Simulation summary

[LAK] Ge3Si3N8 in P-6, -1% biaxial strain in the (0001) plane: calculated min. direct gap = 4.354 eV
[PBE0@PBE] BaCaZr2O6 in P4/mmm: calculated min. direct gap = 6.156 eV
[HSE] TaSbO5 in I4mm, No. 107: calculated min. direct gap = 3.789 eV
[HSE06@PBE] GaIn2P3 in P3m1, No. 156, -0.75% [0001] uniaxial strain: calculated min. direct gap = 1.335 eV
[HSE] WMoSe4 in P-6m2: calculated min. direct gap = 1.770 eV [observed: WMoSe4 (alloy, P63/mmc): smallest direct gap = 1.56 eV (optical absorption at room temperature)]
[mBJ] ordered Sn0.5Ge0.5S0.25Se0.75 in Pm, No. 6: calculated min. direct gap = 1.213 eV
[HSE06@PBE] ordered InSe0.75S0.25, nanosheet, ε_biax = +1.6% in plane: calculated min. direct gap = 2.046 eV
[GGA-PBE] Al2CuAuO4 in P-6m2, No. 187, at a pressure of 9 GPa: calculated min. direct gap = 1.750 eV
[GGA-PBE] GaAlAs2 in R3m, on the lattice of GaAlP2: calculated min. direct gap = 1.399 eV
[HSE06@PBE] NbAlSr2O6 in P4/mmm, No. 123: calculated min. direct gap = 3.099 eV
[GW (G₀W₀@PBE)] CsMgF3 in Pm-3m: calculated min. direct gap = 10.50 eV
[HSE06@PBE] NaLiBi2O6 in R3, on the lattice of NaLiNb2O6: calculated min. direct gap = 1.976 eV